Calculated properties

compound, space group, case, theory, result, observed
Ga3AsSb2, I-4m2, "Sn substituting for As, 1 in 5", r2SCAN meta-GGA, a 4.260 Å; c-axis length 17.94 Å; avg. dopant–NN distance (4 neighbors) 2.637 Å; change in cell volume per atom 1.444 %, -
ordered Ga0.5Al0.5P(100) slab, P-4m2, 17.5 Å thin film, DFT (PBE), electron affinity χ 4.34 eV, -
W2NbTaAs8, Cm, -, DFT-LDA, calculated band gap Eg 0.00 eV, -
Ga7AlSrBa, Cm, -, DFT (PBE), density of electronic states g(E) within roughly 0.4 eV on either side of the Fermi level 0.279 states/eV per atom; mixing enthalpy with respect to C2/m BaSrGa8 and C2/m BaSrAl8 -4.791 meV per atom, -
MgZn3O4, Pmm2, -, DFT (PBE), a 3.276 Å; unit-cell edge length b 6.535 Å; c-axis length 4.606 Å, -
Cd3Se2Te, Cmc21, "Se-site Sb, 1-in-12 replacement", r2SCAN meta-GGA, net spin magnetization integrated over the cell 1 Bohr magnetons; highest spin moment of any atom 0.193 Bohr magnetons, -
ordered InSe0.5S0.5, P-3m1, -, PBE0, calculated max. energy gap near EF 2.084 eV; calculated gap between the highest occupied and lowest unoccupied levels 2.084 eV, -
NbHf3C4, R-3m, -, DFT (PBE), density of electronic states g(E) within roughly 0.4 eV on either side of the Fermi level 0.233 states/eV per atom, -
PtS, P42/mmc, "(101) surface, 15.1 Å film", HSE06 hybrid DFT, calculated lowest direct band-gap energy E_dir 1.579 eV, "bulk PtS (P42/mmc): optical gap = 0.8 eV (300 K, direct)"
orthorhombic perovskite SnSrO3, Pnma, -, CHGNet 0.3.0 (machine-learned potential), mean atomic volume 13.8 Å^3/atom, volume = 13.13 Å³/atom (diffraction)
BeGeAsP, I212121, -, PBE+D3, mean atomic volume 18.8 Å^3/atom, -
ordered Sn0.2Ge0.8(100) slab, C2/m, 6.1-Å-thick slab passivated with hydrogen, DFT (PBE), surface formation energy with respect to the bulk and H2 molecules 0.375 J m⁻², -